First-principles data

According to PBEsol, the (11-20) surface of GaAl2N3 (P-3m1) (4.4 Å film) has a workfunction of 4.50 eV.
At the LDA level, a two-dimensional (2D) nanosheet of ordered W₀.₅Mo₀.₅Te₂ (#31) (2 monolayers) shows a workfunction of 4.68 eV.
According to PBE, a sheet of Hf2SeSTe2 (remark: doubtful) has a workfunction of 4.71 eV.
According to PBEsol, the (11-20) surface of MoP (P-6m2) (6.4 Å film) has a workfunction of 4.61 eV.
At the PBE level, the FeMnVTi (110) surface (#99) (6.1 Å thick) (remark: doubtful) shows a workfunction of 4.55 eV.
At the PBEsol level, the (100) surface of MnP-type PtGe (Pnma) (8.6 Å film) shows a workfunction of 4.88 eV.
At the PBEsol level, the Nb₂CN (112̄0) surface (#166) (4.7 Å thick) shows a workfunction of 3.89 eV.
According to r²SCAN+D3(BJ), a (001) slab of Al (aluminum) (#225) (10.0 Å thick) has a workfunction of 4.39 eV. Experiment gives it a work function of 4.41 eV (fcc, (001) face).
According to PBE, the (110) surface of V (Im-3m) (6.3 Å film) has a workfunction of 4.83 eV. In experiments on V (Im-3m), the work function is 4.11 eV (mean of literature values).
According to LDA, the (001) surface of Ni3In2Bi2 (C2/m) (5.1 Å film) has a workfunction of 4.36 eV.
At the PBE level, the PtTiSi₂ (100) surface (#31) (4.0 Å thick) shows a workfunction of 4.69 eV.
According to PBE, the Sn₈CuAu (010) surface (#21) (18.3 Å thick) has a workfunction of 3.99 eV.
At the vdW-DF-cx level, the CrBe₂ (101̄0) surface (#194) (10.9 Å thick) (remark: doubtful) shows a workfunction of 4.62 eV.
According to LDA, the (101) surface of CuAl2-type CrSb2 (I4/mcm) (10.8 Å film) has a workfunction of 4.58 eV.
At the LDA level, the (010) surface of Ta3Ti (Cmmm) (9.3 Å film) shows a workfunction of 4.37 eV.
According to PBE, the L21 Ni₂MnSi (110) surface (8.1 Å thick) has a workfunction of 4.59 eV.
According to PBEsol, the L12-ordered Au₃Cu (111) surface (6.9 Å thick) has a workfunction of 5.28 eV.
According to PBE, the CdAl₂ (100) surface (#139) (10.6 Å thick) has a workfunction of 4.02 eV.
According to LDA, the (10-10) surface of Ti3CN2 (P-3m1) (10.4 Å film) has a workfunction of 4.06 eV.
According to PBEsol, the anti-CdI2-type CTa₂ (112̄0) surface (7.7 Å thick) has a workfunction of 3.68 eV.
At the PBEsol level, the (10-10) surface of NiAs-type PtSn (P63/mmc) (10.7 Å film) (remark: doubtful) shows a workfunction of 4.45 eV.
According to r²SCAN+rVV10, the B20 nickel monosilicide (001) surface (#198) (8.9 Å thick) has a workfunction of 4.87 eV. When NiSi (Pnma) is measured, the work function is 4.82 eV.
According to PBE, the ordered W₀.₅Mo₀.₅N (100) surface (#58) (9.9 Å thick) has a workfunction of 4.42 eV.
At the RPBE level, the (100) surface of SrAl4 (I4/mmm) (4.5 Å film) shows a workfunction of 3.64 eV. Experiment gives SrAl4 (body-centred tetragonal, I4/mmm) a work function of 3.05 eV (film, (001) face, UPS secondary electron cutoff).
According to PBE, a (112̄0) slab of WN₂ (tungsten dinitride) (#187) (4.3 Å thick) has a workfunction of 3.30 eV.
According to PBE, the PdCo (112̄0) surface (#187) (6.6 Å thick) has a workfunction of 4.39 eV.
At the AM05 level, the (010) surface of Nb3AsP2 (Imm2) (10.1 Å film) shows a workfunction of 4.30 eV.
At the PBEsol level, the PbSiGe₂ (112̄0) surface (#160) (6.3 Å thick) shows a workfunction of 4.69 eV.
According to optB88-vdW, the Zr₂HfN₃ (101̄0) surface (#164) (8.3 Å thick) has a workfunction of 4.03 eV.
According to LDA, the PtSrAs (112̄0) surface (#194) (10.7 Å thick) has a workfunction of 3.98 eV.
At the LDA level, the MnTa (100) surface (#65) (11.1 Å thick) shows a workfunction of 3.97 eV.
At the PBEsol level, the (11-20) surface of AgInSn (P3m1) (6.9 Å film) shows a workfunction of 4.11 eV.